Computed values

When Li5Mg3 in #65 is calculated with PET-OMAD-S (machine-learned potential), the bulk modulus is 22 GPa. When ZrAl3 (zirconium trialuminide) in #221 (cell parameters taken from ZrIr3) is calculated with GGA-PBEsol, the bulk modulus is 162 GPa. We ran GGA-PBEsol on NaCl-type strontium oxide and found that its bulk modulus is 94 GPa. Measurements on it find a bulk modulus of 88 GPa (ultrasonic pulse-echo). We ran GGA-PBE on GaSb (gallium antimonide) and found that its bulk modulus is 46 GPa. When it is measured, the bulk modulus is 57 GPa (zincblende). When alpha-gallium oxide in #167 (under 6 GPa) is calculated with GGA-PBEsol, the bulk modulus is 245 GPa. Measurements on Ga2O3 (R-3c) at ambient pressure find a bulk modulus of 220 GPa (powder, synchrotron X-ray diffraction in a diamond-anvil cell). We ran PET-OMAD-S (machine-learned potential) on MgAgAs-type LuAuSn and found that its bulk modulus is 91 GPa. When TiTaN2 in #187 is calculated with GGA-PBEsol, the bulk modulus is 324 GPa. When SrAlSiH in P3m1 (-2.25% biaxial strain in the (0001) plane) is calculated with GGA-PBEsol, the bulk modulus is 64 GPa.